Computed values

PBE0 run on trigonal ordered Mg₀.₅Zn₀.₅Te [P3m1] finished: calculated band gap = 2.76 eV
DFT-PBEsol run on monoclinic ZrGeSiO₆ [P2], under 5 GPa finished: volume = 17.3 Å³/atom
hybrid DFT (HSE06) run on double perovskite Ba2NiMoO6 [Fm-3m], at 4 GPa finished: net magnetic moment = 0.20 μB/atom
DFT-PBEsol run on rhombohedral Ca₃BiPO₈ [R3m] finished: volume = 13.6 Å³/atom
r2SCAN+D3(BJ)-ATM+SOC run on Sn2SSe2Te [P3m1], at 2 GPa finished: calculated band gap = 0.00 eV
MACE-MPA-0 (machine-learned potential) run on WS₂, ultrathin sheet, uniaxially strained by +1% along a shortest lattice vector finished: energy relative to the unstrained cell = 1.261 meV/atom, uniaxial stress, positive in tension = 1.362 N/m
DFT-PBEsol run on monoclinic Si₂CGe [Cm], (010) in-plane biaxial strain of -1% finished: lattice constant a = 12.47 Å, lattice constant b = 3.485 Å, lattice constant c = 6.060 Å, density = 3.924 g/cm³, mean distance to the nearest neighbour = 2.030 Å, shortest distance from Ge to its first shell of neighbours = 2.270 Å
DFT-PBE run on tetragonal ordered Sn₀.₅Ge₀.₅Te [P4/mmm] (remark: doubtful) finished: elastic constant C44 = 21.07 GPa, Poisson's ratio (Hill average) = 0.199, longitudinal speed of sound in a polycrystal = 3.784 km/s, transverse speed of sound in a polycrystal = 2.318 km/s, elastic Debye temperature = 243.5 K
DFT-PBE run on tetragonal ordered Rb₀.₆Na₀.₄Br [I4/mmm], under 8 GPa finished: volume = 27.7 Å³/atom
DFT (r2SCAN) run on orthorhombic ordered Zr₀.₅Ti₀.₅Si [Pmc2₁] finished: density of states within about 0.2 eV of the Fermi level = 0.256 states/eV per atom
DFT (LDA) run on monoclinic Li₂HfO₃ [C2/m], (001) in-plane biaxial strain of +3% finished: calculated smallest direct gap = 4.626 eV
MS2 run on alpha-Mg₃Sb₂, (112̄0) in-plane biaxial strain of -0.5% finished: volume = 25.7 Å³/atom; vs measured: unstrained Mg3Sb2 (P-3m1): volume 26.18 Å³/atom (diffraction)
DFT-PBE run on rhombohedral NaLiP₂F₁₂ [R3̄m] finished: mean electron effective mass = 0.73 m_e
DFT-PBEsol run on monoclinic La₂ScAlO₆ [Pm] finished: formation energy = -3.42 eV/atom
DFT-PBE run on orthorhombic Pb₂ZrTiO₆ [Pmm2] finished: lattice constant a = 4.034 Å, lattice constant b = 7.987 Å, lattice constant c = 4.452 Å, density = 7.519 g/cm³, mean distance to the nearest neighbour = 2.044 Å, shortest distance from Pb to another atom = 2.488 Å
hybrid DFT (HSE06) run on tetragonal CaSn₂ZnO₄ [P4mm], under 2 GPa finished: calculated smallest direct gap = 2.459 eV